First-principles data

We ran PET-OMat-S (machine-learned potential) on trigonal CaSi₂ in #164 (at the lattice parameters of BaSi₂) (remark: without LO-TO splitting) and found that its top zone-centre optical mode is 347 cm^-1. In experiments on unstrained CaSi2 (layered Zintl phase, R-3m), the highest zone-centre phonon is 415 cm⁻¹ (powder, Raman spectroscopy).
We ran PBEsol on monoclinic HNaO in #11 (+3% strain along [010], no Poisson relaxation) (remark: without LO-TO splitting) and found that its top zone-centre optical mode is 3764 cm^-1.
When hcp Ir in P63/mmc is calculated with PET-OMat-S (machine-learned potential) (remark: without LO-TO splitting), the top zone-centre optical mode is 194 cm^-1.
We ran PBE on trigonal AlN₃ScY in #156 ((0001) in-plane biaxial strain of +1.5%) (remark: without LO-TO splitting) and found that its top zone-centre optical mode is 632 cm^-1.
When tetragonal ordered Hf₀.₅Zr₀.₅O₂ in #123 is calculated with LDA (remark: without LO-TO splitting), the top zone-centre optical mode is 700 cm^-1.
We ran PET-MAD-S 1.6 (machine-learned potential) on tetragonal AgOSY in #119 (under 4 GPa pressure) (remark: without LO-TO splitting) and found that its top zone-centre optical mode is 423 cm^-1.
When monoclinic CHf₅N₅Zr in #8 is calculated with PET-OMat-S (machine-learned potential) (remark: without LO-TO splitting), the top zone-centre optical mode is 613 cm^-1.
When orthorhombic CoNi₈Pt₃ in #47 is calculated with EAM (force field) (remark: without LO-TO splitting), the top zone-centre optical mode is 286 cm^-1.
When rhombohedral O₆Sr₃Te in #148 is calculated with CHGNet 0.3.0 (machine-learned potential) (remark: without LO-TO splitting), the top zone-centre optical mode is 678 cm^-1.
We ran PET-OMat-S (machine-learned potential) on CsCl-type AlCo ((001) in-plane biaxial strain of +2%) (remark: without LO-TO splitting) and found that its top zone-centre optical mode is 312 cm^-1.
We ran PBEsol on rock-salt SnTe (remark: doubtful; without LO-TO splitting) and found that its top zone-centre optical mode is 27 cm^-1. As measured, SnTe (Fm-3m) has a zone-centre TO phonon of 3.2 meV, or 25.8 cm⁻¹ (rock salt, 4 K).
When Mg2ZrTiO6 in P4mm is calculated with PBEsol (remark: without LO-TO splitting), the top zone-centre optical mode is 814 cm^-1.
We ran GFN1-xTB (tight binding) on rhombohedral C in #166 ((0001) in-plane biaxial strain of -1.6%) (remark: without LO-TO splitting) and found that its top zone-centre optical mode is 1608 cm^-1. In the lab, unstrained C (diamond, Fd-3m) shows a highest zone-centre phonon of 1332 cm⁻¹ (single crystal, T2g, Raman).
When trigonal B₂InN₃ in #156 is calculated with PET-OMat-S (machine-learned potential) (remark: without LO-TO splitting), the top zone-centre optical mode is 1228 cm^-1.
We ran PET-OMat-S (machine-learned potential) on monoclinic Cd₃Ni₃Te₄ in #6 (remark: without LO-TO splitting) and found that its top zone-centre optical mode is 230 cm^-1.
When GaAlSb2 in P3m1 (+1.5% uniaxial strain along [1-100], other dimensions held) is calculated with PET-OMat-S+D3(BJ) (machine-learned potential) (remark: without LO-TO splitting), the top zone-centre optical mode is 314 cm^-1.